Q: What does PBE give for ZrNbCN in P4mm (uniaxially strained by -1.5% along [001])?
A: The V/N is 12 Å3/atom.

Q: What does PBEsol+D3(BJ) give for GaBNAs in P-6m2?
A: The computed bandgap energy is 0.7 eV.

Q: What does HSE06@PBE give for a two-dimensional structure of boron nitride?
A: The electron affinity χ is 1.0 eV.

Q: What does rev-vdW-DF2 give for AgBiOCl2 in Cmcm?
A: The computed bandgap energy is 1.1 eV.

Measurements on unstrained InAs (F-43m) find a volume of 27.79 Å³/atom (diffraction).
Q: What does PBE give for zinc-blende InAs in F-43m (+2.25% biaxial strain in the (110) plane)?
A: The V/N is 30 Å3/atom.

In experiments on unstrained HInO2 (Pmn21), the volume is 9.80 Å³/atom (diffraction).
Q: What does PET-OMat-S (machine-learned potential) give for HInO2 in Pmn21 (-1.2% biaxial strain in the (001) plane)?
A: The V/N is 10 Å3/atom.

Q: What does SevenNet-l3i5 (machine-learned potential) give for Ag2CuAl in Pmm2 (remark: without LO-TO splitting)?
A: The ω_max(Γ) is 222 cm⁻¹.

Task: estimate the LDA result for MoReSe4 in P-6m2.
Answer: total magnetic moment per atom 0.0 μB per atom

Task: estimate the PBE+U result for Ni2Mn2O7 in Fd-3m.
Answer: a 9.501 angstrom

Q: What does LDA give for PdCrO2 in C2/m (uniaxially strained by -1.5% along [010])?
A: The d_max from Cr to its first coordination shell is 1.932 angstrom and the average transverse strain is 0.373 %.

Task: estimate the CHGNet 0.3.0 (machine-learned potential) result for Ba2TaIrO6 in P4/mmm (+4.5% (001) biaxial strain).
Answer: V/N 15 Å3/atom

Q: What does LAK give for a two-dimensional structure of SnBiSbSe4 (remark: doubtful)?
A: The E_vac − E_VBM is 5.8 eV.

Task: estimate the SevenNet-l3i5 (machine-learned potential) result for KGaSiO4 in P63.
Answer: lowest zone-center optical phonon frequency (negative if imaginary) -31.60 cm⁻¹

Q: What does PET-OMat-S (machine-learned potential) give for Fe2Ru3Ni3 in Pmmm?
A: The B_0 is 212 GPa.

Q: What does PET-OMat-S (machine-learned potential) give for Li2BiNbO6 in R-3 (under an applied pressure of 2 GPa)?
A: The V/N is 12 Å3/atom.

Task: estimate the GFN1-xTB (tight binding) result for ordered Ge0.375Si0.625 in Cmm2 (uniaxially strained by +1.6% along [010]).
Answer: lowest zone-center optical phonon frequency (negative if imaginary) 74.79 cm⁻¹

Task: estimate the CHGNet 0.3.0 (machine-learned potential) result for Cd3SeTe2 in P-3m1.
Answer: V/N 27 Å3/atom

Measurements on unstrained LiCl (NaCl structure, Fm-3m) find a band gap of 9.5 eV (approximate value).
Q: What does GW (G0W0@LDA) give for rock-salt LiCl in Fm-3m (+2% uniaxial strain along [111], other dimensions held)?
A: The computed smallest direct gap is 8.826 eV.

Task: estimate the PBEsol result for Ga5AlN2P4 in Cm (-1% uniaxial strain along [010]).
Answer: V/N 17 Å3/atom

Task: estimate the PET-OMat-S (machine-learned potential) result for Mo2IrCo in P3m1 (+1% biaxial strain in the (0001) plane).
Answer: energy relative to the unstrained structure 4.002 meV atom⁻¹ and mean in-plane stress σ_∥ (positive = tensile) 4.432 GPa

Task: estimate the BLYP result for LiIn2Sn in Fm-3m.
Answer: computed bandgap energy 0.0 eV

Task: estimate the LAK result for MgFBr in P63/mmc (+2.4% uniaxial strain along [1-100], other dimensions held).
Answer: average electron effective mass 0.39 m_e

Q: What does PBEsol give for LiAlTe2 in I-42d?
A: The B_0 is 30 GPa.

Q: What does PBE give for NiCu in P-6m2 (remark: doubtful: it includes the strain energy of another functional's geometry)?
A: The formation energy is 0.1 eV/atom.

Task: estimate the r2SCAN result for MgInAlO4 in Imma (-0.75% biaxial strain in the (001) plane).
Answer: a 5.877 angstrom, unit-cell edge length b 6.081 angstrom, lattice parameter c 8.658 angstrom, ρ 4.940 g/cm^3, ⟨d_NN⟩ 1.971 angstrom and shortest Al nearest-neighbour distance 1.917 angstrom

Task: estimate the PBE+U result for Sr2Co2SnO7 in P-421m.
Answer: V/N 16 Å3/atom

Task: estimate the PBE result for Na2PtH4 in I4/mmm.
Answer: hole effective mass (harmonic mean over directions) 2.464 m_e

Task: estimate the PBE+U result for K2Fe3PdO6 in R-3m.
Answer: a 6.126 angstrom and lattice parameter c 18.83 angstrom

Task: estimate the r2SCAN result for FeSi-type PtAl (remark: doubtful).
Answer: near-Fermi-level density of states (DOS, window half-width ≈ 0.2 eV) 0.157 states/eV per atom

Task: estimate the PBEsol result for ordered Hf0.5Ti0.5O2 in P-421m.
Answer: computed smallest direct gap 2.405 eV

Q: What does LDA give for SnGe3O8 in C2/m (+1% uniaxial strain along [001])?
A: The hole effective mass (harmonic mean over directions) is 1.367 m_e, the energy relative to the unstrained structure is 0.507 meV atom⁻¹ and the longitudinal stress in uniaxial tension (+) or compression (−) is 1.763 GPa.

Q: What does revTPSS give for B3NPAs in P3m1 (remark: doubtful: it includes the strain energy of another functional's geometry)?
A: The formation energy is 0.0 eV/atom.